| compound | space group | system | theory | remark | result | experiment |
|---|---|---|---|---|---|---|
| verbeekite (palladium diselenide) | - | - | Boltzmann equation in r2SCAN | - | Wigner coherence term as a fraction of the total lattice thermal conductivity at room temperature (r2SCAN, Boltzmann transport) 0.72 %; ratio of largest to smallest principal lattice thermal conductivity at room temperature from the phonon Boltzmann equation at the r²SCAN level 2.33; lattice thermal conductivity along the least conductive direction at room temperature (BTE, r2SCAN) 4.92 W/(m·K); r2SCAN BTE mode-averaged phonon linewidth normalized by frequency at room temperature 0.63 %; Tr(κL)/3 (r2SCAN, T = 300 K) 8.26 W/(m·K) | PdSe2 (Pbca): thermal conductivity 25.35 W/(m K) (nanostructure, 7.2 nm, in the basal plane, 295 K, micro-Raman thermometry) |
| Ni4Sc3Y | R-3m | - | r²SCAN | - | volume per atom 17 Å3/atom | - |
| N3ScY2 | P-3m1 | - | r²SCAN | - | Debye-averaged speed of sound 5.50 km s⁻¹; max. P-wave velocity VP over all directions 8.32 km s⁻¹; minimum sound velocity over all directions 4.76 km s⁻¹; acoustic impedance Z (polycrystal) 44.1 MRayl; Cahill minimum thermal conductivity κ_min at room temperature 1.35 W/(m·K) | - |
| Bi3Ca2Pb3 | Pmmm | - | r²SCAN | - | net magnetic moment μ 0.0 μB/atom | - |
| Ga2OY4 | I4/mmm | (101) facet | r²SCAN | - | surface energy per unit area 1.1 J/m2 | - |
| As2In2Rb | P6_3/mmc | - | r2SCAN+rVV10 | - | K0 38 GPa | - |
| Sr2CuGaO3S | P4/nmm | - | perturbation theory (r2SCAN) | - | ε∞ used in AMSET 4.9 | - |
| hexagonal barium aluminum oxide | P6_3 | - | r²SCAN | - | calculated density 4.07 g cm⁻³; decomposition energy (negative if stable) -23 meV/atom; cohesive energy Ec 6.27 eV atom⁻¹ | - |
| orthorhombic silicon diphosphide | Pbam | - | HSE | - | calculated minimum vertical gap between the valence and conduction bands 1.87 eV | optical gap 1.89 eV (300 K, optical absorption) |
| CaO9V4 | P4/n | - | r2SCAN+U | - | phonon mean free path at 50% cumulative lattice thermal conductivity at room temperature (BTE, r2SCAN+U) 45.6 nm; four-phonon contribution to the total scattering rate of heat-carrying phonons at room temperature (BTE, r2SCAN+U) 5.5 % | - |
| dolomite-type barium titanium borate | - | - | PBEsol, on the structure from r2SCANh, of the electrons alone, at long wavelengths | - | refractive index n (PBEsol) 2.036; birefringence Δn calculated with PBEsol 0.261 | - |
| As4CdGa4S | R3m | - | r2SCANh | - | calculated band gap 1.4 eV | - |
| FeGaGe | Fddd | - | r²SCAN | - | volume per atom 15 Å3/atom | - |
| BiNbTi2 | P4_2/mmc | - | LDA | - | net magnetic moment μ 0.0 μB/atom | - |
| K5Sn2 | R-3m | - | r2SCAN+rVV10 | the magnetic order is undecided | maximum local magnetic moment 0.07 μB; magnetization 0.03 T; magnitude of the spin polarization at the Fermi level 4 % | - |
| BaLa2ZnO5 | I4/mcm | - | Boltzmann equation in r2SCAN | - | relative coherence contribution to the lattice thermal conductivity at room temperature (r2SCAN) 18.79 %; ratio of largest to smallest principal lattice thermal conductivity at room temperature from the phonon Boltzmann equation at the r²SCAN level 1.17; lattice thermal conductivity along the least conductive direction at room temperature (BTE, r2SCAN) 2.38 W/(m·K); average frequency-normalised phonon broadening at room temperature at the r2SCAN level 3.5 %; lattice thermal conductivity (κxx + κyy + κzz)/3 at room temperature (r2SCAN, BTE) 2.52 W/(m·K) | - |